Crystal	Space group	Case	observed	Theory	Remark	Result
KF	#194	-	KF (Fm-3m): optical gap 9.8 eV (lowest absorption peak)	hybrid DFT (HSE06)	-	calculated band-gap energy 7.3 eV
WCoP	#189	-	-	DFT (PBEsol)	-	E_f -0.6 eV atom⁻¹
ordered In0.25Al0.75P0.75As0.25	#25	ε_biax = -0.75% in the (001) plane	-	SevenNet-l3i5 (machine-learned potential)	-	ΔE vs. the undeformed cell 0.811 meV/atom; average in-plane stress (σxx + σyy)/2 (tensile > 0) -0.761 GPa
MoP2	#36	sheared by +6.75% between the [001] and [010] axes	unstrained MoP2 (orthorhombic Cmc21): resistivity 25.78 μΩ cm (single crystal, 300 K, four-probe resistivity)	DFT (PBEsol)	doubtful	bulk resistivity at room temperature 40 μΩ·cm
BaInO6I	#149	-	-	DFT (r2SCAN)	-	effective mass of electrons 0.52 m0
SrMgAg2In2	#164	sheared by +4.5% between the [1-100] and [0001] axes	-	DFT (PBEsol)	-	minimum optical phonon frequency ω_min at the Γ point (imaginary modes negative) 50.51 cm-1
CuInSn2O6	#146	-	-	MACE-MPA-0 (machine-learned potential)	-	volume 13 A^3/atom
alpha-Zr	P63/mmc	-	a = 3.231, c = 5.146 Å (α, hexagonal), density 6.57 g/cm³ (hcp, 293 K)	DFT (r2SCAN)	-	lattice constant a 3.241 Å; lattice parameter c 5.167 Å; mass density 6.444 g/cm³; average nearest-neighbor distance 3.190 Å; min. Zr–1NN distance 3.190 Å; longest center-to-vertex distance in the Zr coordination polyhedron 3.241 Å
ordered AlAs0.25Sb0.75	#160	same cell size and shape as Ga4AsSb3	-	hybrid DFT (HSE06)	-	calculated minimum direct energy gap 1.123 eV
LiTiPtAl	#216	-	-	DFT-LDA	-	volume 14 A^3/atom
CsHF	#12	at 3 gigapascals	-	DFT (r2SCAN)	doubtful: two programs disagree under PBEsol	min. H–1NN distance 0.757 Å; longest center-to-vertex distance in the H coordination polyhedron 0.757 Å
Ba4Ge3O10	I4/mmm	+0.75% uniaxial strain along [110]	-	optPBE-vdW	-	volume 14 A^3/atom
ordered Cd0.75Zn0.25S	#115	-	-	DFT (PBEsol)	-	volume 23 A^3/atom
RbTlPdF3Br	#6	ε_biax = +2% in the (001) plane	-	DD-r²SCANH	-	calculated minimum direct energy gap 4.626 eV
CoPdNi4	#156	uniaxial strain ∥ [11-20]: +2.4%	-	DFT (r2SCAN)	-	lattice constant a 2.537 Å; lattice parameter c 12.23 Å; mass density 9.594 g/cm³; average nearest-neighbor distance 2.456 Å; min. Pd–1NN distance 2.537 Å; longest center-to-vertex distance in the Pd coordination polyhedron 2.654 Å
TiSnS3Se	#6	at 4 gigapascals	-	r²SCAN+D3(BJ)	-	minimum optical phonon frequency ω_min at the Γ point (imaginary modes negative) 14.85 cm-1